Crystal, Functional, Volume per atom [Å³/atom], experiment
zinc-blende mercury sulfide, LAK, 27.7, volume 25.05 Å³/atom (diffraction)
altaite (lead telluride), GGA-PBE, 35.7, volume 33.90 Å³/atom (diffraction)